Relaxed structures from a DFT study of interstitial Ti in BeO (P63mc)

They can include metastable forms and reference structures, such as a clean host or a free molecule. Learned potentials proposed many of the starting structures, and made any amorphous part.

A periodic cell (Be52O52Ti, net moment 2 μB), relaxed in r2SCAN with forces of up to 0.12 eV/Å left:
105
Lattice="6.7271 6.991 0 -2.6908 9.3213 0 4.0363 2.3303 8.741" pbc="T T T"
Be 0.007 4.693 1.244
O 4.019 3.901 1.649
O 5.372 6.231 1.645
O -1.341 8.521 1.641
O 1.342 8.547 1.649
O 6.73 8.537 1.636
O 4.037 8.574 1.641
O -0.022 10.893 1.637
O 2.688 10.89 1.632
O 4.018 13.224 1.639
O 2.701 6.233 1.655
O 1.308 3.938 1.799
O 0.016 6.171 1.834
O 5.43 10.922 1.87
Be 2.688 3.111 2.178
Be 4.042 5.449 2.18
Be 0 7.777 2.187
Be 2.694 7.794 2.178
Be 5.371 7.772 2.162
Be -1.334 10.077 2.164
Be 1.334 10.113 2.16
Be 4.02 10.116 2.2
Be 2.668 12.438 2.166
Be 4.026 14.779 2.171
Be 6.728 9.97 2.328
Be 5.254 12.515 2.348
Be 1.473 5.526 2.359
O 2.682 3.1 3.816
O 4.024 5.444 3.833
O -0.017 7.783 3.825
O 2.685 7.772 3.832
O 5.384 7.78 3.799
O 8.072 7.762 3.807
O 1.338 10.116 3.8
O 4.018 10.107 3.837
O 2.688 12.43 3.81
O 4.029 14.762 3.812
O 1.367 5.462 3.931
O 6.726 10.082 3.894
O 5.342 12.458 3.919
Be 4.027 3.861 4.33
Be 5.386 6.225 4.326
Be 1.316 8.571 4.327
Be 4.039 8.56 4.336
Be 1.355 3.871 4.391
Be 2.708 6.236 4.429
Be 6.741 8.528 4.369
Be -0.007 10.875 4.354
Be 2.678 10.877 4.365
Be 5.361 10.877 4.402
Be 3.993 13.229 4.409
Be 6.705 13.241 4.396
Be 5.37 15.542 4.364
O 4.024 3.822 5.934
O 5.399 6.224 5.938
O 1.28 8.584 5.93
O 4.056 8.561 5.949
O 6.761 8.556 5.962
O 9.405 8.552 5.996
O 2.687 10.859 6.008
O 5.375 10.883 6.032
O 8.063 10.86 6.002
O 3.997 13.218 6.033
O 6.68 13.233 6.008
O 5.362 15.547 6.006
O 2.681 6.219 6.091
Be 4.12 5.353 6.443
Be 5.423 7.785 6.443
Be 2.647 7.891 6.439
Be 2.68 3.108 6.533
Be 8.074 7.775 6.542
Be 1.321 10.117 6.54
Be 7.967 12.39 6.525
Be 6.705 14.78 6.538
Be 4.039 10.094 6.561
Be 6.72 10.087 6.551
Be 2.677 12.4 6.555
Be 5.342 12.44 6.568
Be 4.029 14.775 6.565
O 4.33 5.141 7.973
O 5.542 7.835 8.015
O 2.556 8.167 7.966
O 7.764 12.286 8.105
O 6.749 5.47 8.207
O 8.096 7.785 8.197
O 4.073 10.069 8.206
O 6.709 10.064 8.199
O 9.392 10.131 8.193
O 2.718 12.327 8.2
O 5.299 12.435 8.206
O 6.708 14.772 8.194
O 8.008 17.179 8.194
Ti 2.762 6.257 8.433
Be 5.252 6.306 8.545
Be 4.047 8.37 8.507
Be 4.095 3.789 8.693
Be 6.751 8.548 8.696
Be 9.394 8.588 8.724
Be 2.716 10.814 8.717
Be 5.364 10.861 8.721
Be 8.001 10.854 8.717
Be 3.991 13.226 8.715
Be 6.63 13.197 8.714
Be 5.363 15.553 8.723
Be 8.008 15.643 8.693

A periodic cell (Be52O52Ti), relaxed in r2SCAN with forces of up to 0.40 eV/Å left:
105
Lattice="6.7271 6.991 0 -2.6908 9.3213 0 4.0363 2.3303 8.741" pbc="T T T"
Be 0.053 4.731 1.228
O 4.007 3.903 1.65
O -1.339 8.513 1.641
O 1.339 8.544 1.643
O 4.042 8.584 1.641
O -0.022 10.893 1.637
O 2.687 10.892 1.629
O 2.716 6.248 1.668
O 5.372 6.232 1.653
O 6.732 8.524 1.652
O 3.997 13.229 1.656
O 1.304 3.947 1.801
O 5.448 10.934 1.813
O 0.018 6.168 1.85
Be 2.677 3.116 2.173
Be 4.044 5.45 2.189
Be 0.003 7.767 2.183
Be 2.698 7.805 2.182
Be 5.369 7.774 2.173
Be -1.33 10.07 2.169
Be 1.334 10.109 2.156
Be 4.028 10.126 2.173
Be 2.656 12.438 2.173
Be 4.025 14.781 2.179
Be 6.745 9.979 2.319
Be 5.264 12.527 2.34
Be 1.482 5.535 2.365
O 2.682 3.101 3.818
O 4.027 5.443 3.841
O -0.014 7.785 3.828
O 2.687 7.777 3.838
O 5.38 7.777 3.811
O 8.076 7.761 3.808
O 1.339 10.114 3.8
O 4.025 10.113 3.821
O 2.681 12.431 3.817
O 4.032 14.763 3.818
O 1.369 5.464 3.934
O 6.719 10.088 3.889
O 5.339 12.45 3.914
Be 4.024 3.865 4.344
Be 5.388 6.221 4.332
Be 1.32 8.569 4.338
Be 4.037 8.565 4.337
Be 1.355 3.873 4.389
Be 2.707 6.236 4.428
Be 6.742 8.53 4.363
Be -0.004 10.875 4.354
Be 2.678 10.878 4.357
Be 5.358 10.877 4.4
Be 3.991 13.225 4.407
Be 6.704 13.241 4.394
Be 5.373 15.543 4.365
O 1.292 8.575 5.946
O 4.026 3.838 5.955
O 5.408 6.215 5.952
O 9.411 8.549 5.996
O 4.046 8.57 5.963
O 6.765 8.563 5.955
O 2.684 10.861 6.001
O 5.374 10.881 6.028
O 8.063 10.853 6.001
O 4.001 13.211 6.032
O 6.669 13.237 6.006
O 5.365 15.552 6.005
O 2.66 6.202 6.082
Be 5.426 7.785 6.45
Be 2.681 3.103 6.539
Be 4.111 5.389 6.463
Be 8.075 7.779 6.546
Be 2.665 7.853 6.472
Be 1.324 10.111 6.541
Be 7.963 12.393 6.512
Be 6.7 14.783 6.547
Be 4.034 10.103 6.553
Be 6.721 10.091 6.554
Be 2.676 12.399 6.553
Be 5.343 12.434 6.569
Be 4.039 14.766 6.556
O 4.269 5.082 8.036
O 5.638 7.884 8.016
O 2.451 8.116 8.035
O 7.79 12.323 8.086
O 6.707 5.466 8.192
O 8.114 7.785 8.203
O 4.063 10.031 8.189
O 6.725 10.098 8.203
O 9.385 10.111 8.198
O 2.72 12.31 8.2
O 5.297 12.427 8.207
O 6.658 14.777 8.201
O 8.01 17.172 8.198
Be 4.079 8.28 8.348
Ti 2.848 6.295 8.408
Be 5.227 6.37 8.424
Be 4.081 3.72 8.728
Be 6.803 8.586 8.717
Be 9.397 8.583 8.731
Be 2.721 10.787 8.719
Be 5.356 10.845 8.717
Be 8.017 10.887 8.717
Be 3.984 13.224 8.717
Be 6.631 13.202 8.711
Be 5.325 15.554 8.723
Be 7.93 15.651 8.728

A periodic cell (Be52O52Ti, charge -2), relaxed in r2SCAN with forces of up to 0.32 eV/Å left:
105
Lattice="6.7271 6.991 0 -2.6908 9.3213 0 4.0363 2.3303 8.741" pbc="T T T"
Be 0.018 1.517 0.042
Be 1.378 3.8 0.009
Be 2.688 6.23 0.017
Be 5.365 6.266 0.035
Be 1.279 13.301 0.073
Be 4.048 8.424 0.167
O 4.158 9.899 0.24
Be 3.923 13.449 0.154
Be 5.56 10.661 0.308
O 1.353 8.587 1.641
O 1.344 3.864 1.673
O 3.969 3.93 1.718
O 2.644 6.202 1.664
O 5.388 6.217 1.69
O 6.734 8.517 1.712
O -1.346 8.571 1.657
O 0 10.893 1.664
O 2.651 10.962 1.73
O -0.016 6.235 1.761
O 4.026 8.338 1.835
O 3.948 13.307 1.786
Be 4.031 10.042 1.918
O 5.493 10.804 1.908
Be 5.315 12.409 2.074
Be 2.684 3.122 2.22
Be 1.322 5.417 2.192
Be 4.031 5.455 2.199
Be 2.65 7.744 2.231
Be -0.001 7.813 2.18
Be -1.324 10.104 2.214
Be 1.365 10.158 2.193
Be 2.647 12.47 2.23
Be 5.396 7.728 2.277
Be 6.78 10.059 2.309
Be 4.034 14.8 2.263
O 1.343 5.429 3.808
O 4.067 5.452 3.809
O -0.014 7.824 3.787
O 2.66 7.789 3.849
O 1.325 10.142 3.83
O 5.296 12.426 3.783
O 2.682 3.131 3.873
O 5.413 7.774 3.908
O 8.09 7.787 3.864
O 4.01 10.098 3.884
O 6.771 10.088 3.922
O 2.656 12.463 3.884
O 4.051 14.801 3.892
Be 6.628 13.221 4.209
Be 2.718 6.22 4.279
Be 1.309 8.592 4.344
Be 4.05 8.592 4.338
Be 5.351 10.894 4.316
Be 1.348 3.907 4.413
Be 4.03 3.909 4.401
Be 5.391 6.218 4.408
Be 6.759 8.555 4.428
Be 0.005 10.902 4.406
Be 2.689 10.893 4.352
Be 4.025 13.215 4.37
Be 5.404 15.555 4.433
O 6.552 13.2 5.729
O 2.792 6.215 5.821
O 1.336 8.642 5.924
O 4.019 3.91 6.044
O 5.398 6.213 6.032
O 4.127 8.619 6.041
O 6.77 8.581 6.049
O 9.407 8.599 6.045
O 2.674 10.926 6.012
O 5.395 10.912 6
O 4.004 13.228 6.031
O 8.072 10.966 6.068
O 5.389 15.573 6.059
Be 2.748 7.822 6.33
Be 8.026 12.626 6.25
Be 5.463 7.747 6.524
Be 4.045 10.222 6.497
Be 5.388 12.473 6.488
Be 2.676 3.165 6.604
Be 4.016 5.476 6.584
Be 8.1 7.783 6.602
Be 1.348 10.13 6.571
Be 6.731 10.158 6.574
Be 2.678 12.471 6.567
Be 4.074 14.773 6.575
Be 6.877 14.693 6.674
O 7.843 13.598 7.375
Be 8.906 14.376 8.048
O 4.022 10.368 8.131
O 6.755 5.431 8.226
O 5.546 7.63 8.15
O 6.706 10.106 8.233
O 2.714 12.489 8.223
O 5.473 12.507 8.169
O 8.04 17.267 8.229
O 4.113 5.32 8.251
O 8.058 7.862 8.252
O 9.413 10.106 8.25
O 6.62 15.055 8.374
Ti 3.8 8.448 8.498
Be 2.669 10.986 8.739
Be 5.422 10.985 8.727
Be 4.105 13.234 8.737
Be 6.924 13.281 8.666

A periodic cell (Be52O52Ti, charge -2, net moment 2 μB), relaxed in r2SCAN with forces of up to 0.54 eV/Å left:
105
Lattice="6.7271 6.991 0 -2.6908 9.3213 0 4.0363 2.3303 8.741" pbc="T T T"
Be 0.014 1.553 0.043
Be 1.385 3.843 0.022
Be 2.7 6.237 0.021
Be 5.4 6.253 0.035
Be -1.336 8.654 0.011
Be 0.064 10.907 0
Be 1.29 13.3 0.071
Be 4.06 8.417 0.179
Be 3.914 13.393 0.202
O 4.162 9.896 0.282
Be 5.509 10.687 0.369
O 1.366 8.591 1.646
O 1.353 3.868 1.675
O 3.978 3.931 1.717
O 2.656 6.205 1.668
O 5.405 6.215 1.687
O 6.736 8.533 1.709
O -1.343 8.585 1.659
O 0 10.897 1.666
O 2.646 10.962 1.741
O -0.012 6.245 1.766
O 4.034 8.328 1.849
O 3.959 13.302 1.796
O 5.501 10.827 1.928
Be 4.028 10.042 1.964
Be 5.34 12.43 2.109
Be 2.69 3.126 2.221
Be 1.309 5.431 2.169
Be 4.038 5.46 2.197
Be 2.653 7.741 2.235
Be 0.002 7.801 2.156
Be -1.322 10.112 2.217
Be 1.362 10.154 2.198
Be 2.648 12.468 2.242
Be 5.407 7.728 2.279
Be 6.791 10.069 2.312
Be 4.048 14.805 2.264
O 1.342 5.427 3.804
O 4.072 5.455 3.811
O -0.017 7.834 3.773
O 1.328 10.143 3.835
O 5.285 12.426 3.779
O 2.689 3.13 3.874
O 2.663 7.792 3.857
O 5.422 7.774 3.911
O 8.093 7.791 3.869
O 4.012 10.1 3.874
O 6.774 10.088 3.923
O 2.656 12.465 3.89
O 4.053 14.803 3.894
Be 6.623 13.23 4.169
Be 2.715 6.218 4.267
Be 1.3 8.59 4.33
Be 4.06 8.593 4.338
Be 5.356 10.896 4.319
Be 1.353 3.902 4.402
Be 4.03 3.915 4.406
Be 5.394 6.222 4.413
Be 6.764 8.557 4.433
Be 0.01 10.902 4.411
Be 2.69 10.894 4.358
Be 4.022 13.221 4.378
Be 5.407 15.556 4.431
O 6.517 13.211 5.68
O 2.771 6.214 5.814
O 1.313 8.623 5.914
O 5.393 6.22 6.038
O 4.132 8.627 6.035
O 2.675 10.922 6.018
O 5.402 10.915 5.998
O 3.996 13.23 6.037
O 4.018 3.921 6.052
O 6.779 8.582 6.052
O 9.421 8.595 6.054
O 8.073 10.955 6.056
O 5.388 15.569 6.065
Be 7.995 12.597 6.188
Be 2.742 7.834 6.28
Be 5.473 7.756 6.546
Be 4.054 10.231 6.519
Be 5.381 12.475 6.485
Be 2.681 3.164 6.603
Be 4.005 5.492 6.578
Be 8.108 7.783 6.607
Be 1.357 10.109 6.573
Be 6.738 10.157 6.576
Be 2.672 12.473 6.573
Be 6.842 14.659 6.635
Be 4.065 14.777 6.581
O 7.752 13.488 7.354
Be 8.798 14.291 7.939
O 4.06 10.39 8.142
O 6.752 5.439 8.231
O 5.575 7.659 8.16
O 6.728 10.118 8.233
O 2.7 12.504 8.227
O 5.464 12.515 8.175
O 8.091 17.204 8.237
O 4.076 5.397 8.257
O 8.086 7.86 8.255
O 9.434 10.103 8.251
Ti 3.752 8.432 8.393
O 6.637 15.034 8.373
Be 5.43 10.987 8.735
Be 6.899 13.25 8.687

A periodic cell (Be52O52Ti, charge -4), relaxed in r2SCAN with forces of up to 0.43 eV/Å left:
105
Lattice="6.7271 6.991 0 -2.6908 9.3213 0 4.0363 2.3303 8.741" pbc="T T T"
Be 0.056 1.499 0.038
Be 5.406 6.265 0.035
Be 1.438 3.821 0.079
Be 2.748 6.238 0.068
Be 1.301 13.306 0.071
Be 3.979 13.437 0.106
Be 4.079 8.421 0.18
O 4.195 9.893 0.278
Be 5.61 10.633 0.341
Be 5.343 12.436 1.543
O 1.367 8.583 1.636
O 1.377 3.844 1.718
O 3.98 3.926 1.72
O 0.034 6.228 1.691
O 2.684 6.209 1.708
O 5.409 6.214 1.699
O 6.746 8.505 1.731
O -1.339 8.566 1.657
O 0.005 10.88 1.669
O 2.65 10.957 1.72
O 4.044 8.327 1.847
O 3.943 13.304 1.761
O 5.518 10.825 1.924
Be 4.059 10.059 1.962
Be -0.005 7.757 2.132
Be 2.703 3.111 2.244
Be 1.307 5.421 2.164
Be 4.051 5.449 2.221
Be 2.662 7.745 2.237
Be -1.322 10.09 2.227
Be 1.367 10.144 2.189
Be 2.667 12.469 2.231
Be 5.41 7.719 2.296
Be 6.793 10.064 2.326
Be 4.049 14.778 2.264
O 1.323 5.416 3.789
O 4.065 5.448 3.825
O -0.037 7.816 3.755
O 2.645 7.797 3.837
O 1.317 10.138 3.824
O 4.004 10.111 3.826
O 5.267 12.424 3.838
O 2.675 3.116 3.878
O 5.402 7.768 3.921
O 8.076 7.777 3.88
O 6.766 10.074 3.935
O 2.648 12.458 3.871
O 4.034 14.8 3.898
Be 6.581 13.202 4.171
Be 2.697 6.208 4.26
Be 1.278 8.576 4.32
Be 4.038 8.614 4.339
Be 2.686 10.899 4.345
Be 5.344 10.928 4.284
Be 1.343 3.905 4.41
Be -0.009 10.896 4.419
Be 4.025 13.201 4.367
Be 5.386 15.54 4.441
Be 4.028 3.903 4.463
Be 5.365 6.214 4.465
Be 6.732 8.547 4.467
O 6.533 13.233 5.703
O 2.701 6.233 5.774
O 1.272 8.632 5.893
O 4.006 3.795 6.024
O 9.383 8.573 6.047
O 4.065 8.72 5.958
O 2.667 10.922 5.993
O 5.401 10.923 5.996
O 3.985 13.233 6.045
O 5.376 6.236 6.069
O 6.736 8.588 6.082
O 8.058 10.958 6.062
O 5.351 15.571 6.067
Be 7.999 12.618 6.211
Be 2.7 7.871 6.307
Be 4.04 10.249 6.486
Be 5.379 12.482 6.463
Be 2.7 3.179 6.59
Be 8.073 7.782 6.611
Be 1.341 10.12 6.554
Be 6.728 10.153 6.577
Be 2.638 12.487 6.564
Be 4.023 14.777 6.592
Be 5.376 7.714 6.668
Be 6.864 14.664 6.675
Be 3.847 6.164 6.937
O 7.777 13.518 7.387
Be 8.886 14.273 8.02
O 4.086 10.353 8.111
O 6.78 5.407 8.249
O 6.744 10.118 8.247
O 2.734 12.45 8.236
O 5.484 12.502 8.174
O 8.067 17.26 8.202
O 4.177 5.309 8.338
O 5.697 7.63 8.278
O 8.115 7.874 8.262
Ti 3.785 8.364 8.265
O 9.44 10.107 8.257
O 6.636 15.06 8.361
Be 2.725 10.912 8.737
Be 5.432 10.969 8.719
Be 4.111 13.209 8.732
Be 6.918 13.253 8.681

A periodic cell (Be52O52Ti, charge -4, net moment 2 μB), relaxed in r2SCAN with forces of up to 0.65 eV/Å left:
105
Lattice="6.7271 6.991 0 -2.6908 9.3213 0 4.0363 2.3303 8.741" pbc="T T T"
Be 0.056 1.481 0.038
Be 1.393 3.862 0.043
Be 2.727 6.251 0.029
Be 5.396 6.266 0.038
Be 1.29 13.306 0.065
Be 3.97 13.425 0.092
Be 4.077 8.422 0.174
O 4.19 9.891 0.276
Be 5.612 10.644 0.347
O 1.369 8.588 1.645
O 1.369 3.859 1.698
O 3.975 3.927 1.716
O 0.007 6.242 1.743
O 2.663 6.205 1.681
O 5.399 6.214 1.7
O 6.747 8.5 1.73
O -1.341 8.568 1.662
O 0.005 10.884 1.666
O 2.655 10.958 1.726
Be 5.32 12.403 1.677
O 4.04 8.321 1.848
O 3.933 13.307 1.766
Be 4.051 10.038 1.94
O 5.505 10.792 1.943
Be -0.008 7.775 2.147
Be 2.695 3.117 2.23
Be 1.295 5.427 2.167
Be 4.039 5.45 2.211
Be 2.657 7.741 2.233
Be -1.319 10.09 2.22
Be 1.371 10.149 2.19
Be 2.66 12.469 2.231
Be 5.409 7.718 2.292
Be 6.796 10.058 2.319
Be 4.042 14.782 2.261
O 1.326 5.418 3.79
O 4.061 5.447 3.819
O -0.036 7.826 3.767
O 2.653 7.795 3.841
O 1.323 10.14 3.825
O 5.263 12.417 3.82
O 2.676 3.118 3.87
O 5.413 7.768 3.918
O 8.087 7.778 3.872
O 4.003 10.097 3.86
O 6.775 10.08 3.928
O 2.649 12.455 3.876
O 4.029 14.8 3.902
Be 6.58 13.206 4.165
Be 2.697 6.209 4.259
Be 1.282 8.58 4.319
Be 5.34 10.917 4.296
Be 1.35 3.906 4.406
Be 4.053 8.6 4.351
Be 6.757 8.555 4.437
Be 0.003 10.896 4.417
Be 2.692 10.891 4.36
Be 4.021 13.201 4.369
Be 5.385 15.543 4.442
Be 4.028 3.899 4.458
Be 5.358 6.213 4.46
O 6.525 13.227 5.695
O 2.702 6.233 5.771
O 1.278 8.63 5.888
O 4.012 3.8 6.024
O 6.778 8.601 6.049
O 9.401 8.571 6.046
O 4.133 8.653 6
O 2.684 10.904 6.01
O 5.403 10.917 6.003
O 3.981 13.238 6.043
O 5.353 6.261 6.073
O 8.07 10.965 6.056
O 5.342 15.576 6.063
Be 7.993 12.622 6.204
Be 2.689 7.886 6.326
Be 4.052 10.22 6.535
Be 5.375 12.484 6.471
Be 2.707 3.174 6.591
Be 5.478 7.775 6.573
Be 8.1 7.782 6.608
Be 1.358 10.108 6.573
Be 6.742 10.172 6.571
Be 2.643 12.479 6.569
Be 4.012 14.784 6.597
Be 6.866 14.66 6.68
Be 3.812 6.102 6.941
O 7.776 13.517 7.378
Be 8.897 14.268 8.021
O 4.107 10.382 8.138
O 6.76 5.425 8.246
O 5.69 7.661 8.164
O 6.75 10.13 8.232
O 2.736 12.446 8.235
O 5.486 12.52 8.173
O 8.05 17.269 8.215
O 4.165 5.275 8.327
O 8.107 7.875 8.258
O 9.433 10.106 8.255
Ti 3.751 8.334 8.371
O 6.621 15.057 8.353
Be 2.73 10.905 8.729
Be 5.436 10.98 8.722
Be 4.105 13.22 8.729
Be 6.923 13.263 8.673

A periodic cell (Be52O52Ti, charge -1, net moment 1 μB), relaxed in r2SCAN with forces of up to 0.19 eV/Å left:
105
Lattice="6.7271 6.991 0 -2.6908 9.3213 0 4.0363 2.3303 8.741" pbc="T T T"
Be 0.061 1.576 0.023
Be 0.084 4.528 1.287
O 5.348 6.203 1.639
O -1.316 8.486 1.649
O 2.648 10.893 1.634
O 3.997 13.256 1.645
O 4.036 3.899 1.653
O 2.723 6.286 1.651
O 6.739 8.308 1.725
O 1.339 8.554 1.651
O 4.034 8.588 1.656
O -0.032 10.888 1.652
O 0.021 6.166 1.764
O 1.468 4.059 1.873
O 5.274 11.03 1.902
Be 6.581 9.822 2.015
Be 2.686 3.125 2.193
Be 4.028 5.442 2.17
Be 5.339 7.718 2.187
Be 0.012 7.755 2.185
Be 2.697 7.818 2.184
Be -1.313 10.023 2.209
Be 1.32 10.117 2.171
Be 3.988 10.146 2.213
Be 2.675 12.442 2.162
Be 4.023 14.784 2.165
Be 1.493 5.559 2.349
Be 5.254 12.541 2.324
O 2.683 3.08 3.826
O 4.014 5.444 3.828
O 8.087 7.75 3.844
O -0.008 7.789 3.834
O 2.676 7.783 3.84
O 5.352 7.781 3.812
O 1.337 10.113 3.822
O 6.703 10.074 3.798
O 2.697 12.428 3.805
O 4.034 14.77 3.807
O 1.35 5.497 3.934
O 3.997 10.105 3.857
O 5.351 12.488 3.921
Be 4.021 3.843 4.301
Be 1.319 3.867 4.315
Be 5.394 6.239 4.302
Be 6.733 8.556 4.33
Be 5.374 10.875 4.348
Be 2.69 6.246 4.417
Be 1.323 8.571 4.355
Be 4.021 8.564 4.359
Be -0.007 10.874 4.372
Be 2.677 10.884 4.381
Be 3.998 13.233 4.404
Be 6.703 13.251 4.405
Be 5.372 15.542 4.376
O 4.016 3.801 5.882
O 5.431 6.259 5.887
O 1.299 8.579 5.973
O 4.034 8.559 5.978
O 6.752 8.576 5.953
O 9.404 8.554 6.013
O 2.683 10.872 6.023
O 5.372 10.889 6.014
O 8.052 10.875 5.973
O 3.989 13.228 6.035
O 6.676 13.246 6.018
O 5.366 15.552 6.017
O 2.682 6.221 6.063
Be 4.125 5.372 6.291
Be 2.676 3.128 6.519
Be 2.654 7.846 6.515
Be 5.416 7.801 6.451
Be 8.064 7.789 6.541
Be 6.719 10.108 6.533
Be 7.977 12.411 6.518
Be 1.326 10.123 6.557
Be 4.036 10.095 6.571
Be 2.658 12.424 6.574
Be 5.337 12.441 6.561
Be 4.021 14.783 6.564
Be 6.703 14.787 6.559
O 4.413 5.147 7.746
O 5.528 7.836 8.031
O 2.558 8.038 8.07
O 7.794 12.347 8.106
O 6.754 5.468 8.217
O 8.091 7.803 8.194
O 4.058 10.074 8.203
O 6.715 10.098 8.191
O 9.401 10.169 8.185
O 2.707 12.357 8.225
O 5.303 12.438 8.203
O 6.691 14.787 8.201
O 8.027 17.162 8.2
Ti 2.915 6.05 8.525
Be 5.275 6.269 8.535
Be 4.032 8.305 8.628
Be 6.746 8.573 8.698
Be 9.407 8.605 8.721
Be 2.719 10.831 8.73
Be 5.354 10.863 8.719
Be 8.017 10.897 8.73
Be 3.993 13.222 8.733
Be 6.636 13.216 8.715
Be 5.36 15.566 8.737
Be 8.012 15.614 8.718

A periodic cell (Be52O52Ti, charge -1, net moment 3 μB), relaxed in r2SCAN with forces of up to 0.45 eV/Å left:
105
Lattice="6.7271 6.991 0 -2.6908 9.3213 0 4.0363 2.3303 8.741" pbc="T T T"
Be 0.073 4.65 1.251
O 5.371 6.225 1.643
O -1.335 8.508 1.646
O 1.341 8.548 1.648
O -0.021 10.892 1.645
O 2.685 10.89 1.632
O 4.019 13.221 1.643
O 4.02 3.9 1.657
O 2.699 6.233 1.655
O 6.749 8.5 1.689
O 4.031 8.569 1.669
O 0.026 6.167 1.829
O 1.327 3.951 1.923
O 5.42 10.96 1.926
Be 2.679 3.111 2.191
Be 4.04 5.45 2.172
Be 0.005 7.768 2.179
Be 2.697 7.795 2.169
Be 5.373 7.774 2.163
Be -1.332 10.066 2.17
Be 1.336 10.112 2.156
Be 4.033 10.12 2.194
Be 2.674 12.434 2.163
Be 4.028 14.774 2.163
Be 6.71 9.963 2.316
Be 5.273 12.515 2.347
Be 1.477 5.525 2.38
O 2.687 3.085 3.829
O 4.022 5.443 3.826
O -0.016 7.787 3.824
O 2.681 7.773 3.831
O 5.379 7.783 3.804
O 8.078 7.753 3.817
O 1.343 10.111 3.802
O 4.013 10.109 3.849
O 2.693 12.427 3.806
O 4.031 14.761 3.806
O 6.716 10.078 3.909
O 5.342 12.472 3.932
O 1.363 5.481 3.951
Be 4.026 3.848 4.316
Be 5.392 6.232 4.306
Be 1.319 8.568 4.332
Be 4.031 8.562 4.337
Be 1.349 3.872 4.383
Be 2.705 6.242 4.427
Be 6.745 8.533 4.366
Be -0.003 10.865 4.357
Be 2.679 10.877 4.372
Be 5.36 10.88 4.403
Be 3.991 13.23 4.412
Be 6.701 13.249 4.404
Be 5.37 15.54 4.364
O 4.015 3.807 5.898
O 5.413 6.246 5.901
O 1.282 8.575 5.936
O 9.405 8.532 5.987
O 4.044 8.563 5.951
O 6.77 8.569 5.958
O 2.682 10.863 6.016
O 5.371 10.888 6.039
O 8.065 10.87 5.997
O 3.982 13.224 6.038
O 6.665 13.246 6.003
O 5.356 15.546 6.005
O 2.688 6.22 6.072
Be 4.118 5.355 6.371
Be 5.426 7.805 6.419
Be 2.678 3.094 6.517
Be 8.071 7.774 6.543
Be 2.644 7.859 6.468
Be 1.323 10.107 6.547
Be 7.969 12.41 6.526
Be 6.697 14.783 6.545
Be 4.032 10.094 6.57
Be 6.731 10.105 6.568
Be 2.654 12.414 6.583
Be 5.333 12.446 6.574
Be 4.017 14.78 6.567
O 4.419 5.126 7.836
O 5.547 7.864 7.979
O 2.54 8.108 7.987
O 9.396 10.053 8.142
O 7.724 12.347 8.071
O 6.745 5.484 8.216
O 8.088 7.779 8.195
O 4.064 10.061 8.207
O 6.733 10.095 8.207
O 2.69 12.329 8.22
O 5.274 12.442 8.208
O 6.684 14.787 8.194
O 8.016 17.148 8.194
Ti 2.828 6.132 8.506
Be 5.226 6.323 8.454
Be 4.034 8.327 8.505
Be 3.987 3.893 8.701
Be 6.754 8.575 8.686
Be 9.4 8.568 8.713
Be 2.707 10.821 8.72
Be 5.371 10.862 8.715
Be 8.116 10.953 8.719
Be 3.959 13.227 8.72
Be 6.619 13.214 8.705
Be 5.351 15.56 8.73
Be 8.012 15.611 8.694

A periodic cell (Be52O52Ti, charge -2), relaxed in r2SCAN with forces of up to 0.44 eV/Å left:
105
Lattice="6.7271 6.991 0 -2.6908 9.3213 0 4.0363 2.3303 8.741" pbc="T T T"
Be -0.009 5.86 0.069
Be 4.351 8.78 0.069
Be 0.135 4.139 1.441
Be 5.937 9.509 1.443
O 5.34 6.15 1.644
O -0.05 10.896 1.649
O 2.644 10.896 1.645
O 4.031 13.233 1.64
O 4.068 3.884 1.656
O 1.614 4.13 1.747
O 2.741 6.323 1.655
O 6.671 8.219 1.727
O -1.323 8.505 1.651
O 1.342 8.579 1.658
O 4.049 8.584 1.746
O 0.024 6.223 1.756
O 5.252 10.973 1.897
Be 2.695 3.125 2.196
Be 4.016 5.428 2.164
Be 0.009 7.79 2.176
Be 2.694 7.833 2.178
Be -1.36 10.065 2.202
Be 1.306 10.126 2.165
Be 2.696 12.445 2.163
Be 4.039 14.767 2.156
Be 1.476 5.589 2.278
Be 5.329 7.624 2.252
Be 3.937 10.157 2.28
Be 5.316 12.515 2.285
O 2.68 3.096 3.821
O 4.018 5.448 3.83
O -0.01 7.808 3.833
O 2.673 7.798 3.849
O 5.352 7.778 3.845
O 8.071 7.768 3.841
O 1.332 10.126 3.819
O 2.7 12.437 3.808
O 4.034 14.773 3.803
O 1.352 5.503 3.891
O 3.99 10.12 3.894
O 6.708 10.131 3.933
O 5.358 12.493 3.897
Be 4.018 3.849 4.303
Be 1.301 3.881 4.341
Be 5.406 6.245 4.319
Be 6.729 8.616 4.34
Be 2.681 6.256 4.393
Be 1.321 8.582 4.355
Be 4.026 8.572 4.383
Be -0.021 10.88 4.357
Be 2.671 10.895 4.401
Be 5.401 10.886 4.386
Be 4.013 13.234 4.394
Be 6.707 13.256 4.383
Be 5.369 15.559 4.37
O 4.017 3.815 5.882
O 5.442 6.271 5.888
O 2.696 6.244 6.04
O 9.397 8.532 5.981
O 1.305 8.584 5.974
O 4.045 8.575 5.997
O 6.749 8.577 5.994
O 2.67 10.884 6.03
O 5.362 10.917 6.043
O 8.071 10.902 5.994
O 3.991 13.237 6.027
O 6.677 13.255 5.996
O 5.367 15.551 6.01
Be 4.133 5.39 6.272
Be 2.661 3.095 6.492
Be 5.416 7.815 6.5
Be 8.054 7.786 6.545
Be 2.666 7.875 6.518
Be 7.982 12.433 6.519
Be 1.321 10.125 6.557
Be 4.042 10.114 6.61
Be 6.729 10.132 6.582
Be 2.658 12.434 6.57
Be 5.341 12.452 6.571
Be 4.02 14.789 6.567
Be 6.706 14.79 6.552
O 4.431 5.219 7.727
O 5.49 7.826 8.095
O 2.597 8.038 8.072
O 9.404 10 8.09
O 7.803 12.419 8.079
O 6.776 5.46 8.213
O 8.066 7.773 8.195
O 4.046 10.145 8.208
O 6.699 10.114 8.19
O 2.684 12.381 8.209
O 5.306 12.467 8.207
O 6.703 14.796 8.195
O 8.032 17.132 8.198
Ti 2.994 6.064 8.507
Be 3.978 3.863 8.667
Be 5.383 6.287 8.67
Be 9.39 8.544 8.706
Be 6.742 8.627 8.695
Be 2.717 10.849 8.728
Be 5.382 10.87 8.705
Be 3.978 13.221 8.729
Be 6.648 13.223 8.708
Be 5.376 15.557 8.738
Be 8.042 15.595 8.709
